- NbSnS3Se in P3m1: PBE+D3(BJ) volume 21 Å³ per atom
- BaSrTi2O6 in Amm2: DFT (PBEsol) volume 12 Å³ per atom
- HfZrO4 in I-42m: DFT-LDA density 8.654 g/cm³, mean distance to the nearest neighbour 2.057 Å, lattice constant a 5.013 Å, lattice constant c 20.38 Å
- Li4Zn4AsP3 in P-43m, #215: DFT (PBE) volume 16 Å³ per atom
- KScBr4 in Cmmm, #65, under +3% shear between [001] and [100]: r2SCAN meta-GGA calculated smallest direct gap 2.802 eV
- SiGe in Pmma, -2% biaxial strain in the (010) plane: AM05 volume 21 Å³ per atom
- cubic SrF2 in Fm-3m, #225, (110) in-plane biaxial strain of +1%: r2SCAN meta-GGA static permittivity 7 [expt.: unstrained SrF2 (Fm-3m): static permittivity 6.465 (300 K, capacitance at 1 kHz)]
- InGa4AlAs6 in P3m1, #156: GFN1-xTB (tight binding) lowest optical phonon at the zone centre (negative if imaginary) 22.43 cm⁻¹
- Sb2S3, two-dimensional crystal, -1% in-plane biaxial strain: r²SCAN+D4 electron affinity 4.6 eV
- Sr3Mg2Gd2Sb6 in Pbam, #55: PBE+U net moment 1.1 μB per atom
- Zr3NbC4 in R-3m, #166, +1.2% [1-100] uniaxial strain: DFT (PBE) calculated band gap 0.0 eV
- 3C-GaP: HSE06 hybrid DFT calculated smallest direct gap 3.151 eV [expt.: smallest direct gap 2.78 eV (zincblende, 300 K, at zone centre)]
- SiC in P3m1, #156: DFT (PBE) (remark: doubtful: it includes the strain energy of another functional's geometry) energy relative to the P63mc structure 0.92 meV/atom
- Mo2CoS4 in C2/m, #12, (010) in-plane biaxial strain of +1%: DFT-LDA calculated band gap 0.0 eV
- Na2YAuCl6 in Fm-3m, #225: PBE0@PBE calculated band gap 3.9 eV
- face-centered cubic Pt, (111) in-plane biaxial strain of -1.2%: DFT-LDA calculated band gap 0.0 eV [expt.: unstrained Pt (Fm-3m): band gap 0 eV (a metal, no gap)]
- GeSi3O8 in P3, #143, +0.8% [0001] uniaxial strain: DFT-LDA mean electron mass 1.30 electron masses
- CoHf3O4F6 in Fm-3m, #225: PBE+U lattice constant a 10.73 Å
- Hf2TiSe3Te3, sheet, +1.5% biaxial strain in its plane: PET-OMAD-S (machine-learned potential) energy relative to the unstrained cell 3.224 meV/atom, mean in-plane stress, positive in tension 0.843 N/m
- CuAl3 in P4/mmm, #123: PET-OMAD-S (machine-learned potential) shear modulus (Hill average) 38.73 GPa, Young's modulus (Hill average) 101.7 GPa, energy relative to the C2/m structure -47.58 meV/atom, Poisson's ratio (Hill average) 0.313, longitudinal speed of sound in a polycrystal 5.885 km/s, transverse speed of sound in a polycrystal 3.069 km/s
- NiAs-type MnSb in P63/mmc: SevenNet-0 (machine-learned potential) volume 20 Å³ per atom [expt.: volume 21.42 Å³/atom (diffraction)]
- LuGa3 in Pm-3m, #221: DFT (PBEsol) volume 18 Å³ per atom [expt.: volume 18.11 Å³/atom (diffraction)]
- V2O5 in Pmmn, #59, -1% [100] uniaxial strain: DFT-LDA volume 12 Å³ per atom [expt.: unstrained V2O5 (Pmmn): volume 12.91 Å³/atom (diffraction)]
- CeLaSb2Te2 in P4mm, #99, -0.5% [100] uniaxial strain: DFT (PBEsol) net moment 0.1 μB per atom
- SnBiSbTe4, two-dimensional crystal, -3% in-plane biaxial strain: WC (remark: doubtful) mean electron mass 0.24 electron masses
- In2PAs in F-43m, #216, -2.4% biaxial strain in (001), no Poisson relaxation: DFT (PBEsol) mean distance to the nearest neighbour 2.529 Å, shortest distance from As to its first shell of neighbours 2.557 Å, longest distance from As to its first shell of neighbours 2.576 Å
- In4C3 in R-3m, #166: SevenNet-0 (machine-learned potential) elastic constant C44 42.37 GPa, Poisson's ratio (Hill average) 0.332, longitudinal speed of sound in a polycrystal 5.340 km/s, transverse speed of sound in a polycrystal 2.676 km/s, elastic Debye temperature 349.9 K
- Pb3HfTi2O9 in Cmmm, #65: DFT (PBEsol) energy of formation -2.5 eV per atom
- Cd3Be3S5Te in P3m1, #156: DFT (PBEsol) volume 20 Å³ per atom
- BaAl2HfO6 in P4/mmm, #123: HSE06@PBE calculated band gap 3.8 eV
- PtSe2, sheet: WC calculated smallest direct gap 1.498 eV
- cubic PbZrO3 in Pm-3m: DFT (PBE) volume 15 Å³ per atom [expt.: PbZrO3 (Pbam): volume 14.25 Å³/atom (300 K, diffraction)]